| crystal | space group | case | observed | method | remark | result |
|---|---|---|---|---|---|---|
| PbAgAsS4 | I-4 | - | - | r2SCANh | - | calculated smallest valence-to-conduction band gap at the same k-point 2.494 eV |
| CrPd2Cu | Fmmm | - | - | DFT (r2SCAN) | - | volume per atom 14 A^3/atom |
| BaCdSn2O6 | R32 | - | - | hybrid DFT (HSE06) | - | volumetric mass density 7.317 g/cm^3; mean distance to the closest neighbouring atom 2.135 Å; unit-cell parameter a 5.691 Å; unit cell dimension c 14.16 Å; mean distance between the cadmium site and the 3 closest atoms 2.287 Å |
| RuPt | No. 51 | - | - | DFT (LDA) | - | calculated bandgap 0.0 eV |
| AuGaO2 | No. 194 | - | - | DFT-PBEsol | - | calculated bandgap 0.0 eV |
| Ca2LaPO6 | No. 14 | - | - | DFT-PBEsol | - | directional harmonic mean hole mass ⟨1/m_h*⟩⁻¹ 2.117 m₀ |
| IrGa2 | No. 225 | - | - | DFT (r2SCAN) | - | formation energy -0.4 eV/atom |
| In5AuAlN7 | R3m | - | - | DFT (r2SCAN) | - | volumetric mass density 8.834 g/cm^3; mean distance to the closest neighbouring atom 2.273 Å; unit-cell parameter a 3.229 Å; unit cell dimension c 55.95 Å; mean distance between the gold site and the 6 closest atoms 2.328 Å |
| Sn3CuNi2 | No. 167 | - | - | WC | doubtful: it includes the strain energy of another functional's geometry | formation energy -0.2 eV/atom |
| rhombohedral perovskite potassium metaniobate | - | +0.75% shear, axes [11-20] and [1-100] | - | hybrid DFT (HSE06) | - | electron band mass 0.81 m₀ |
| Nb12WO33 | No. 5 | -0.5% (100) biaxial strain | - | hybrid DFT (HSE06) | - | longest Nb–neighbour distance in the first coordination sphere 2.282 Å; relative change in the (100) interplanar spacing 0.545 % |
| V6Ga2C | No. 139 | - | - | optPBE-vdW | - | calculated bandgap 0.0 eV |
| MgGa2Te4 | Aem2 | - | - | HSE12 | - | 50th-percentile optical transition energy 5.231 eV |
| Ba4Ge3O10 | I4/mmm | - | - | DFT-PBEsol | - | calculated bandgap 0.5 eV |
| Mg2Ga2S5 | No. 164 | +2% (0001) biaxial strain | - | sX-LDA | - | calculated bandgap 1.8 eV |
| MgBi2O6 | No. 12 | - | - | AM05 | - | formation energy -1.1 eV/atom |
| C8H18N2O4 | C2/m | at 3 GPa | - | PET-OMat-S+D3(BJ) (machine-learned potential) | - | lowest optical phonon frequency at Γ (imaginary shown as negative) -115.7 1/cm |
| wurtzite zinc polonide | - | +1% (0001) biaxial strain | - | DFT-PBEsol | - | strain-induced change in total energy 1.649 meV per atom; average in-plane stress (σ_xx + σ_yy)/2 (tensile > 0) 0.839 GPa |
| elemental nitrogen (N) | No. 71 | under 4.5 GPa | - | rev-vdW-DF2 | - | 50th-percentile optical transition energy 10.02 eV |
| PdAuCu3 | C2/c | +3% shear strain between [010] and [100] | - | SG4 | - | calculated bandgap 0.0 eV |
| CaGeSe2 | No. 227 | - | - | hybrid DFT (HSE06) | - | absorption edge at α = 10 μm⁻¹ 2.848 eV; reflectance (589 nm) 30.67 %; refractive index at a wavelength of 589 nm 3.482; optical constant k at λ = 589 nm 0.000; refractive index at a wavelength of 193 nm 0.776; optical constant k at λ = 193 nm 2.834 |
| Mn5In | No. 65 | - | - | DFT-PBEsol | - | formation energy 0.1 eV/atom |
| molybdenum (Mo) | No. 191 | - | Mo (Im-3m): volume 15.59 Å³/atom (diffraction) | SCAN+rVV10 | - | volume per atom 16 A^3/atom |
| Ta3Zn | Pm-3n | - | - | PET-MAD-S 1.6 (machine-learned potential) | - | lowest optical phonon frequency at Γ (imaginary shown as negative) 76.67 1/cm |
| Ti2PSb | P63/mmc | - | - | DFT-PBEsol | - | reflectance (589 nm) 42.03 %; refractive index at a wavelength of 589 nm 3.085; optical constant k at λ = 589 nm 2.145; refractive index at a wavelength of 193 nm 1.656; optical constant k at λ = 193 nm 2.433 |
| manganese aluminum germanide (MnAlGe) | No. 59 | up-down-up-down spin configuration | - | DFT-PBEsol | doubtful | ΔE vs. the calculation with initially parallel spins 181.4 meV per Mn atom |
| BaLaAgSe3 | No. 11 | - | - | DFT (r2SCAN) | - | unit-cell parameter a 9.038 Å; b lattice parameter 4.363 Å; unit cell dimension c 9.552 Å; volumetric mass density 5.637 g/cm^3; mean distance to the closest neighbouring atom 2.908 Å; angle between the a and c axes of the conventional cell 103.7 ° |
| Sr2TeCl2 | No. 164 | - | - | rev-vdW-DF2 | - | calculated smallest valence-to-conduction band gap at the same k-point 3.117 eV |
| Ge3Pb4C5 | P3m1 | - | - | DFT (r2SCAN) | - | volumetric mass density 8.533 g/cm^3; mean distance to the closest neighbouring atom 2.155 Å; unit-cell parameter a 3.128 Å; unit cell dimension c 25.42 Å; Pb-site bond distance averaged over the first neighbor shell 2.813 Å |
| C10H4F3NO2S | P21/c | at 2 GPa | - | rVV10 | without LO-TO splitting | highest Γ-point phonon frequency 3218 1/cm |
| CsKO8BrCl | R3m | - | - | DFT (LDA) | - | volume per atom 16 A^3/atom |
| HfNbSe3Te | No. 156 | - | - | rVV10 | - | formation energy -0.9 eV/atom |